Within DFT (PBEsol), rutile-type SiO2 is found to have a cell parameter a of 4.194 angstrom, a cell parameter along the c axis of 2.683 angstrom, a calculated density of 4.227 g/cm³ and an average nearest-neighbor distance ⟨d_NN⟩ of 1.768 angstrom. When it is measured, a = 4.18 Å (stishovite, 296 K, X-ray diffraction) and the density is 4.287 g/cm³ (stishovite).
Within DFT (PBEsol), Cu3TaAs2I2 (Cmm2, No. 35) (-0.75% biaxial strain parallel to (010)) (remark: doubtful) is found to have a longest Cu bond length in the first coordination shell of 3.008 angstrom.
BaZnVO4 (I4mm, No. 107) was studied in CHGNet 0.3.0 (machine-learned potential) (remark: without LO-TO splitting), where its maximum zone-center phonon frequency (no LO-TO splitting) equals 690 1/cm.
In3Ga3P5As (P3m1, No. 156) was studied in PET-MAD-S 1.6 (machine-learned potential) (remark: without LO-TO splitting), where its maximum zone-center phonon frequency (no LO-TO splitting) equals 376 1/cm.
TaGaP (P-62m, No. 189) (+1.5% [0001] uniaxial strain) was studied in DFT (PBEsol), where its average transverse strain equals -0.452 %.
VNbC2 (P-6m2, No. 187) was studied in PET-OMat-S (machine-learned potential), where its c44 equals 72.88 GPa, its Poisson's ratio ν_H in the Hill approximation equals 0.319, its longitudinal sound velocity v_l (polycrystalline) equals 8.236 km/s, its polycrystalline shear wave velocity equals 4.244 km/s and its Debye temperature Θ_D from the average sound velocity equals 646.9 K.
tetragonal PbTiO3 (P4mm, No. 99) (+1.5% [110] uniaxial strain) was studied in DFT (PBEsol), where its V/N equals 12.5 Å3/atom. In the lab, unstrained PbTiO3 (P4mm) shows a volume of 12.67 Å³/atom (158 K, diffraction).
Within SevenNet-0 (machine-learned potential), Pb2HfTiO6 (Pmm2) is found to have a formation energy per atom of -2.47 eV per atom.
ordered Si0.5Sn0.5 (P3m1, No. 156) was studied in DFT (PBEsol), where its formation energy per atom equals 0.16 eV per atom.
PbMg3Se2Te2 (Cm, No. 8) was studied in DFT (PBEsol), where its average Mg-site bond length (4 nearest neighbors) equals 2.704 angstrom.
Within DFT (PBEsol), Ba3SnTi2O9 (P4/mmm, No. 123) is found to have an electron effective mass m* of 0.61 m₀.
Within revPBE+D3, Ga2AsP (Cm) (+2% uniaxial strain along [001], other dimensions held) is found to have an electron effective mass m* of 0.08 m₀.
Within LAK, KCuCl3 (Pm-3m) is found to have a computed bandgap energy of 0.00 eV.
Within PBE+U, Na4TlVO4 (Pmmn, No. 59) is found to have a cell parameter a of 6.792 angstrom, a lattice parameter b of 8.923 angstrom and a cell parameter along the c axis of 5.568 angstrom.
A sheet of NbMoSe4 (+1.5% biaxial strain in its plane) was studied in GFN1-xTB (tight binding), where its computed bandgap energy equals 0.00 eV.
Sc3YGaN5 (R3m, No. 160) was studied in r2SCAN meta-GGA, where its V/N equals 11.6 Å3/atom.